cubic SZn(110), 5.7 Å thick layer; PET-OMAD-S (machine-learned potential); surface energy γ: 0.5 J m-2
rhombohedral Cu3S3SeTa in R3m, #160; PET-OMAD-S+D3(BJ) (machine-learned potential); mean atomic volume: 19 Å³ per atom
MnTiO3 in R3c; DFT-LDA; highest spin moment of any atom: 4.431 μ_B [experiment: ordered moment 3.9 μB (for Mn, 2 K, neutron diffraction)]
orthorhombic Co2NiSi6(100) in Immm, #71, 7.6 Å thick layer; GGA-PBE; WF: 5.0 eV
SbI3, sheet; PBE0@PBE; calculated VBM–CBM gap: 3.5 eV
rock-salt ClNa(110) in Fm-3m, #225, 7.9 Å thick layer; revPBE (remark: doubtful: it includes the strain energy of another functional's geometry); surface energy γ: 0.2 J m-2 [experiment: ClNa (Fm-3m): surface energy 0.3 J/m² (single crystal)]
tau-B6Co23, substitutional Ni impurity at the Co site (Ni_Co) (next to 4 Co), sublattice concentration 1/23; GGA-PBEsol; substitution energy: 0.3 eV
orthorhombic Al8Cu3Pt in C222, #21, neutral Al antisite on the Cu site (Al_Cu) (site 2 of 3), 36 atoms per supercell, pure elements as reference; GGA-PBEsol; energy of formation: 0.8 eV
monoclinic CGe5Si6 in Cm, #8; GGA-PBE; near-Fermi-level density of states (DOS, window half-width ≈ 0.4 eV): 0.084 states/eV per atom
HfSeS in P-3m1, I substituting for Se (site 1 of 2), 1 in 16; r²SCAN+D3(BJ); cell length a: 3.692 Å; lattice parameter c: 24.36 Å; avg. dopant–NN distance (3 neighbors): 2.933 Å; change in average atomic volume: 0.694 %
cubic PtSiTi(110) in F-43m, #216, 8.3 Å thick layer; optB88-vdW (remark: doubtful: it includes the strain energy of another functional's geometry); surface energy γ: 2.3 J m-2
Ge2P2Te in P-3m1, sheet, 1 layer; GGA-PBEsol; WF: 5.0 eV
trigonal Ge3Si2Sn(11-20) in P3m1, #156, 4.1 Å slab, dangling bonds saturated with H; DFT-LDA; E_vac − E_CBM: 2.8 eV
tetragonal GeN8Si5 in I-4, #82, substitutional O impurity at the N site (O_N) (next to 1 Ge and 2 Si), sublattice concentration 1/16; PBE0@PBE; calculated largest energy gap near the Fermi level: 2.065 eV; calculated highest occupied to lowest unoccupied eigenvalue gap: 1.947 eV; net spin magnetic moment per cell: 1 μ_B; highest spin moment of any atom: 0.228 μ_B
triclinic Ga7InSe8 in P1, #1, neutral missing Ga atom (v_Ga) (site 2 of 7), 32-atom host supercell; PBE+D3(BJ) (remark: doubtful); net spin magnetic moment per cell: 0.333 μ_B; highest spin moment of any atom: 0.028 μ_B
In3Al2N5 in R3m, Pb substituting for In (site 2 of 3), 1 in 12; GGA-PBE (remark: doubtful: the moment doesn't fit the electron count, so bands are partly filled on this k-mesh); net spin magnetic moment per cell: 0.703 μ_B; highest spin moment of any atom: 0.156 μ_B
hexagonal-diamond Ge in P63/mmc, #194, neutral Ge vacancy (v_Ge), +1.2% biaxial (0001) strain, 36-atom supercell, elemental reference states; DFT-LDA; energy of formation: 2.5 eV [experiment: Ge (Fd-3m): vacancy formation energy 192.9 kJ/mol]
monoclinic Ge2Si3(001) in C2/m, #12, 16.1 Å slab, dangling bonds saturated with H; r²SCAN; E_vac − E_CBM: 3.7 eV
tetragonal CNSc2(110) in P4/mmm, #123, 4.6 Å thick layer; GGA-PBEsol; near-Fermi-level density of states (DOS, window half-width ≈ 0.2 eV): 0.568 states/eV per atom
monoclinic Br6IrTi in C2/c, #15; rev-vdW-DF2; cell length a: 12.50 Å; b lattice parameter: 10.93 Å; lattice parameter c: 6.349 Å; density: 5.590 g/cm³; avg. NN distance r_NN: 2.508 Å; lattice angle β of the conventional cell: 99.72 degrees
tetragonal As2Fe2Rb in I4/mmm, #139, substitutional Sr impurity at the Rb site (Sr_Rb), sublattice concentration 1/5; GGA-PBEsol; cell length a: 3.735 Å; lattice parameter c: 13.81 Å; avg. dopant–NN distance (20 neighbors): 3.672 Å; change in average atomic volume: -2.795 %
cubic Na3S4Sb; GGA-PBE; cell length a: 7.254 Å; density: 2.775 g/cm³; avg. NN distance r_NN: 2.595 Å; mean nearest-neighbour distance of S: 2.367 Å [experiment: a = 7.191 Å (cubic)]
hexagonal Gd2O3 in P-3m1, (0001) surface, 5.8 Å film; SevenNet-0+D3(BJ) (machine-learned potential); surface energy γ: 1.1 J m-2
orthorhombic FeMnNi(110) in Pmmm, #47, 8.0 Å thick layer; MEAM (force field); surface energy γ: 1.7 J m-2
orthorhombic Ge15P in Fmm2, #42, intermediate pair; PET-OMat-S (machine-learned potential); pair interaction energy (negative = attractive): 0.181 eV
trigonal CdO4Zn3 in P3m1, #156, substitutional P impurity at the O site (P_O) (site 2 of 4), sublattice concentration 1/16; GGA-PBEsol; cell length a: 3.328 Å; lattice parameter c: 11.08 Å; avg. dopant–NN distance (4 neighbors): 2.242 Å; change in average atomic volume: 3.401 %
tetragonal MoO6Re in P4mm, #99, substitutional F impurity at the O site (F_O) (next to 2 Re), doped with 8.33% fluorine; GGA-PBEsol; cell length a: 5.335 Å; lattice parameter c: 3.835 Å; avg. dopant–NN distance (2 neighbors): 2.014 Å; change in average atomic volume: 1.080 %
HfO2 in P42/nmc, (101) surface, 8.8 Å film; PBE0@PBE; ionization potential: 8.4 eV
hexagonal AsPd2 in P-62m, #189; AM05; near-Fermi-level density of states (DOS, window half-width ≈ 0.4 eV): 0.511 states/eV per atom
cubic Li2O in Fm-3m, #225, neutral missing O atom (v_O), supercell of 48 atoms, under lithium-rich conditions; PBEsol+D3(BJ); energy of formation: 1.1 eV
Nb, thin film exposing the (001) face, ~10 Å thick; GGA-PBE; WF: 3.6 eV
monoclinic Al2GaInSe2Te2 in C2, #5; AM05; calculated VBM–CBM gap: 0.0 eV